First-principles data

With DFT-PBEsol, we obtain for NiRu3 in No. 187 an average DOS within approximately ±0.2 eV of the Fermi level of 0.953 states/eV per atom, an average vF of 4.063 10⁵ m/s, an arithmetic mean of the Voigt and Reuss shear moduli of 161.3 GPa, a Hill Young's modulus EH of 411.9 GPa, an elastic stiffness c11 of 561.6 GPa and an elastic stiffness c12 of 196.7 GPa. Calculations on cubic CdCsCl3 with mBJ yield a calculated direct band gap of 4.250 eV. Experiment gives CdCsCl3 (P63/mmc) an optical gap of 4.75 eV (optical absorption). With DFT-r2SCAN, we obtain for AlB2-type YB2 in No. 191 (ε_biax = -3.6% in the (0001) plane) a ρph(300 K) in the ab plane of 11.70 micro-ohm cm, a phonon contribution to the c-axis resistivity at 300 K of 15.30 micro-ohm cm, an EPC constant λ of 0.446 and an electronic mean free path at T = 300 K of 9.929 nm. As measured, unstrained YB2 (AlB2 type, P6/mmm) has a resistivity of 39 μΩ cm (single crystal, in the basal plane). As measured, unstrained YB2 (P6/mmm) has a resistivity of 39 μΩ cm (300 K). With TPSS, we obtain for wurtzite ZnSe in P63mc a calculated E_gap of 1.55 eV. When it is measured, the band gap is 2.8 eV (wurtzite, 0 K, direct).